DFT results

r2SCAN meta-GGA gives BiTlSeTe (R3m) a computed smallest valence-to-conduction band gap at the same k-point of 0.430 eV.
HSE06@PBE gives a (11-20)-oriented surface of AlGa₂P₂As (P3m1) (5.9 Å thick layer) a computed smallest valence-to-conduction band gap at the same k-point of 1.277 eV.
GLLB-SC predicts that ordered Ge₀.₂₅Si₀.₇₅ (P2/m) has a computed smallest valence-to-conduction band gap at the same k-point of 0.733 eV.
PBE0@PBE gives the (11-20) surface of CaCd2P2 (P-3m1) (8.6 Å film) a computed smallest valence-to-conduction band gap at the same k-point of 1.981 eV. Experimentally, bulk CaCd2P2 (P-3m1) has a band gap of 1.58 eV (powder, photoluminescence).
DFT (PBE) predicts that InKS₂ (I-42d) has a computed smallest valence-to-conduction band gap at the same k-point of 1.989 eV.
WC predicts that a (11-20)-oriented surface of Al₂InP₃ (P3m1) (8.0 Å thick layer) has a computed smallest valence-to-conduction band gap at the same k-point of 1.554 eV.
PBE+D3(BJ) gives a nanosheet of GaTeCl (Pnnm) (2-layer) a computed smallest valence-to-conduction band gap at the same k-point of 2.281 eV.
HSE06@PBE predicts that a (110)-oriented surface of zinc blende GaP (3.8 Å thick layer) has a computed smallest valence-to-conduction band gap at the same k-point of 2.835 eV. When bulk GaP (zincblende, F-43m) is measured, the smallest direct gap is 2.78 eV (300 K, at zone centre).
HSE06@PBE gives a sheet of HfSSe (P3m1) (2 layers) a computed smallest valence-to-conduction band gap at the same k-point of 2.539 eV.
HSE06+D3(BJ)-ATM gives the (100) surface of YNbO4 (P21) (10.2 Å film) a computed smallest valence-to-conduction band gap at the same k-point of 4.179 eV. In experiments on bulk YNbO4 (C2/c), the band gap is 4.4 eV (transmittance).
DFT (PBEsol) predicts that Pt₂GeCO₂ (Pc) has a computed smallest valence-to-conduction band gap at the same k-point of 0.654 eV.
DFT (PBEsol) gives GeBi₂Te₄ (R-3m) a computed smallest valence-to-conduction band gap at the same k-point of 0.501 eV. Measurements on it find a band gap of 0.18 eV.